First-principles data

* Al4IrNi2Pt in Pmm2: r2SCAN phonon-limited resistivity at 300 K 11.5 μΩ cm
* AgV4GaC2 in P-6m2: r2SCAN phonon-limited resistivity at 300 K 29.5 μΩ cm
* Al4CuSi in R-3m, on the lattice of PtAl4Si: r2SCAN phonon-limited resistivity at 300 K 13.8 μΩ cm
* Mo2NiRh in Pmm2: PBEsol phonon-limited resistivity at 300 K 14.5 μΩ cm
* BaCuInSn in R3m, on the lattice of BaPdInSn: PBEsol phonon-limited resistivity at 300 K 54.0 μΩ cm
* Pd2Ta3Zn in P4mm: PBEsol phonon-limited resistivity at 300 K 43.1 μΩ cm
* CNbTi in I4_1md: PBEsol phonon-limited resistivity at 300 K 35.2 μΩ cm
* AuCa2NPt in P4/mmm, on the lattice of Ca2NiAuN: PBEsol phonon-limited resistivity at 300 K 9.4 μΩ cm
* ZrVCSi in P-3m1, on the lattice of TiVCSi: PBEsol phonon-limited resistivity at 300 K 18.4 μΩ cm
* Ag4SbSn in P4mm: PBEsol phonon-limited resistivity at 300 K 13.0 μΩ cm
* Al3CoNiRu in P4mm, -1% biaxial strain in the (001) plane: r2SCAN phonon-limited resistivity at 300 K 8.9 μΩ cm
* CHf3N3Nb in Immm, on the lattice of Hf3ZrCN3: PBEsol phonon-limited resistivity at 300 K 21.9 μΩ cm
* MoTa2Ti in Fm-3m: r2SCAN phonon-limited resistivity at 300 K 24.3 μΩ cm
* Cu2NbTi in P4/mmm: r2SCAN (remark: doubtful) phonon-limited resistivity at 300 K 24.1 μΩ cm
* cubic NZr, +3% uniaxial strain along [111], other dimensions held: PBEsol phonon-limited resistivity at 300 K 13.2 μΩ cm; vs expt.: unstrained NZr (cubic (A1), Fm-3m): resistivity = 13.6 μΩ cm
* CaGa2Zn in R-3m: PBEsol phonon-limited resistivity at 300 K 18.9 μΩ cm
* CHf3N in R3m: PBEsol phonon-limited resistivity at 300 K 80.6 μΩ cm
* Lu3MgO in Pmmm, on the lattice of MgSc3O: PBEsol phonon-limited resistivity at 300 K 26.9 μΩ cm
* Si4TaZr5 in P4/m: PBEsol phonon-limited resistivity at 300 K 21.8 μΩ cm
* VWGe2Si2 in P4mm: PBEsol phonon-limited resistivity at 300 K 18.2 μΩ cm
* HfIn in P2_1/m, on the lattice of NbIn: r2SCAN phonon-limited resistivity at 300 K 45.2 μΩ cm
* HfN3TaV in P-6: PBEsol phonon-limited resistivity at 300 K 43.4 μΩ cm
* COZr2 in R-3m: PBEsol phonon-limited resistivity at 300 K 15.0 μΩ cm
* Ni3Sn in I4/mmm: PBEsol phonon-limited resistivity at 300 K 7.2 μΩ cm; vs expt.: Ni3Sn (P63/mmc): resistivity = 6.5 μΩ cm (single crystal, 300 K, resistivity with current along c)
* Be5Cu in F-43m, on the lattice of Be5Pd: r2SCAN phonon-limited resistivity at 300 K 8.4 μΩ cm
* Al3La in R-3m: r2SCAN phonon-limited resistivity at 300 K 56.0 μΩ cm
* ordered Hf0.75Ti0.25N in Cmmm: PBEsol phonon-limited resistivity at 300 K 16.3 μΩ cm
* V4AuC2S in P-6m2: r2SCAN phonon-limited resistivity at 300 K 55.9 μΩ cm
* RuAl4 in P-6m2, on the lattice of AgAl4: r2SCAN phonon-limited resistivity at 300 K 9.3 μΩ cm
* Ga2NSc6 in Fm-3m, -0.5% biaxial strain in the (001) plane: r2SCAN phonon-limited resistivity at 300 K 74.1 μΩ cm
* B4Co2Nb in Immm: PBEsol phonon-limited resistivity at 300 K 8.1 μΩ cm
* Ag5Rb in P6/mmm: PBEsol phonon-limited resistivity at 300 K 8.1 μΩ cm